First-principles data

compound & symmetry & case & experiment & functional & remark & result \\
\hline
Ag2 Si1 Te4 Zn1 & I-42m & - & - & r2SCAN+rVV10 & - & magnetic moment per atom 0.00 μB/atom \\
Bi3 Ca7 O2 & Cmmm & - & - & r2SCAN+rVV10 & - & formation enthalpy -1.70 eV atom⁻¹ \\
Nd3GaO6 & Cmc21 & - & - & r2SCANh & - & static relative permittivity 13.8 \\
BaCu4As2 & R-3m & - & - & r²SCAN & - & transport spin polarization (negative if minority spins dominate) 0.00 %; lowest plasma frequency ω_p along any direction 2.57 eV; free-carrier plasma frequency along the direction where it is highest 2.88 eV; resistivity–mean free path product 36.2 10⁻¹⁶ Ω m²; resistivity–mean free path product along the most favorable axis 32.8 10⁻¹⁶ Ω m²; product of bulk resistivity and mean free path along the least favourable axis 45.9 10⁻¹⁶ Ω m² \\
RuZn6 & Fm-3m & - & - & isotropic Eliashberg theory in r2SCAN & - & isotropic Eliashberg T_c 1.0 K \\
Hf1 O6 Sr4 & R-3c & - & - & r²SCAN & - & compression modulus 97 GPa \\
Ge1 Te2 Y3(001) surface & Immm & - & - & r2SCAN+rVV10 & - & vacuum work function 3.10 eV \\
gadolinium stannate (Gd2Sn2O7) & Fd-3m & (111) slab & - & r²SCAN & - & surface energy 1.38 J/m² \\
Ge1 In1 S1 & R-3m & - & - & vdW-DF3-opt2 & - & magnetic moment per atom 0.00 μB/atom \\
M-type GdTaO4 & C2/c & - & - & HSE06 & - & calculated smallest direct band-gap energy E_g,dir 5.90 eV; calculated E_g (with SOC) 5.72 eV \\
B20 PtAl & - & - & formation enthalpy -199.9 kJ/mol (quoted from the de Boer and Pretorius compilations) & r²SCAN & - & formation enthalpy -1.11 eV atom⁻¹ \\
Ni2FeSbO6 & R3 & - & - & HSE06 & - & calculated smallest direct band-gap energy E_g,dir 3.39 eV; calculated E_g (with SOC) 3.33 eV; ρ 6.24 g/cc; formation energy ΔE_cp relative to the most competing phases 22 meV/atom \\
PbTa3S6 & P63/mcm & - & - & r2SCAN+rVV10 & - & plasma frequency along the a axis 2.79 eV; ω_p,b 2.79 eV; ħω_p,c 0.62 eV; free-carrier plasma frequency along the direction where it is highest 2.79 eV \\
In1 P1 Pd5(102) surface & P4/mmm & - & - & r²SCAN & - & surface energy 1.54 J/m² \\
As1 In1 Se1 Zn1 & Pmn2_1 & temperature: 300, grain: 20 & - & HSE06 & - & lattice thermal conductivity along the c axis at 300 K (BTE, HSE06) 9.77 W m-1 K-1 \\
bismuth metasilicate (Bi2SiO5) & Cmc2_1 & - & - & HSE06 & - & calculated smallest direct band-gap energy E_g,dir 4.02 eV \\
penroseite (nickel diselenide) & - & - & - & r²SCAN & - & compression modulus 77 GPa \\
Cd3Te2Se & Cc & - & - & r2SCAN with independent particles and HSE06's gap, where absorption reaches 1 per μm & - & threshold energy hν for an absorption coefficient of 1 per micron 1.52 eV \\
Cu1 Li1 Te3 Zr1(100) surface & C2/m & - & - & r²SCAN & - & surface energy 0.19 J/m² \\
Ca3 Cu4 Si4 & Immm & - & - & r2SCAN with the coupling to phonons & - & electronic heat capacity coefficient γ_el (r2SCAN functional) 13.16 mJ/(mol K²) \\
AgCuZnSnTe4 & I-4 & - & - & Boltzmann equation in the hybrid HSE06 & k-mesh untested & κ_ph anisotropy ratio (max/min, 300 K, HSE06-BTE) 1.28; lattice thermal conductivity along the least conductive direction at 300 K (BTE, HSE06) 2.91 W m-1 K-1; orientation-averaged phonon thermal conductivity at 300 K calculated with the HSE06 hybrid functional 3.45 W m-1 K-1 \\
Zr2NiGe2 & C2/m & - & - & r²SCAN & - & relative spread of the superconducting gap over the Fermi surface (r2SCAN, with any SOC correction) 46 %; r2SCAN London penetration depth λ_L in the clean limit, including any SOC correction 90 nm; ξ_clean (r²SCAN, incl. spin-orbit coupling correction, if any) 241 nm; product λ⟨ω²⟩ of EPC constant and mean square phonon frequency in r2SCAN, with any SOC correction 183 meV²; ω_log (r2SCAN, with any SOC correction) 17.3 meV; μ₀H_c(0 K) 12 mT \\
Cl2 I1 Ti1 & P-1 & - & - & r2SCAN+U+rVV10 & - & formation enthalpy -1.57 eV atom⁻¹ \\
Cr1 Mo1 O7 V1 & P-1 & - & - & r2SCAN+U & - & shear elastic modulus 30 GPa; elastic modulus (E) 82 GPa \\
Cd1 Ge1 In2 N4 & I-42m & - & - & HSE06 & - & calculated smallest direct band-gap energy E_g,dir 1.14 eV \\
Ba2Ru3O10 & C2/m & - & - & r²SCAN & - & average volume per atom 13.0 Å³ per atom \\
chalcopyrite cadmium germanium phosphide & - & gap: own, wavelength: 589, thickness: 500 & electronic permittivity 9.85 (chalcopyrite) & r2SCAN with independent particles and HSEsol's gap & - & polarization anisotropy of the absorption onset 0.21 eV; α at λ = 589 nm 2.23 per μm; theoretical maximum solar cell efficiency for a film 500 nm thick 22.2 %; ion-clamped dielectric constant within the independent-particle approximation (IPA) 10.11 \\
Rb2KScF6 & I4/m & - & volume 18.27 Å³/atom (240 K, diffraction) & r²SCAN & - & average volume per atom 18.1 Å³ per atom \\
Sc2SeS2 & Fddd & - & - & r2SCAN+rVV10 & - & calculated VBM–CBM gap 0.99 eV \\
Cu4 Sc3 Si4 & Immm & - & - & r²SCAN & - & compression modulus 129 GPa \\
Cu1 Ga1 Mn4 S8 & F-43m & - & - & r²SCAN & - & shear elastic modulus 27 GPa; elastic modulus (E) 72 GPa \\
O4 Sc2 V1 & C2/m & - & - & r2SCAN+U & - & formation enthalpy -3.37 eV atom⁻¹ \\